Simulation summary

- BaMoAgP3 (barium molybdenum silver phosphide) (Pc, #7): r2SCAN calculated band-gap energy 0.00 eV
- GaPt2Se5F (C2/m, #12): r2SCAN+rVV10 mass density 7.59 g cm⁻³, energy above the convex hull of competing phases 46 meV/atom, cohesive energy E_c 4.11 eV per atom
- Ge2Si (P-3m1, #164): r2SCAN average volume per atom 21.9 Å³ per atom
- Y2TaTe5 (P-1): r2SCAN+rVV10 mass density 6.43 g cm⁻³, energy above the convex hull of competing phases 49 meV/atom, cohesive energy E_c 4.86 eV per atom, electronic DOS g(E_F) 0.15 per eV per atom
- NiTi6N7 (nickel titanium nitride) (C2/m, #12), (401)-oriented surface: r2SCAN vacuum work function 3.15 eV
- MnAl (I41/amd): r2SCAN formation enthalpy -0.29 eV per atom; vs experiment: MnAl (phase not stated): formation enthalpy -43.4 kJ/mol, or -0.225 eV/atom
- Tl3MnO6 (thallium manganese oxide) (Ibca, #73): r2SCAN+U+rVV10 shear modulus G 39 GPa, elastic modulus 108 GPa
- InWN3 (indium tungsten nitride) (C2/c, #15): r2SCAN formation enthalpy -0.25 eV per atom
- intermetallic TiZnSn6 (P3, #143): r2SCAN net magnetization 0.02 μB/atom
- GaAlO3 (gallium aluminum oxide) (R3c, #161): DD-r2SCANH with spin-orbit coupling excess of the smallest direct bandgap over the fundamental bandgap at the DD-r2SCANH level 0.08 eV
- nickel tantalate (P4_2/mnm, #136): r2SCAN+U average volume per atom 11.3 Å³ per atom; vs experiment: volume 11.33 Å³/atom (diffraction)
- BaCu2O3 (barium copper oxide) (Fdd2, #43): r2SCAN average volume per atom 15.4 Å³ per atom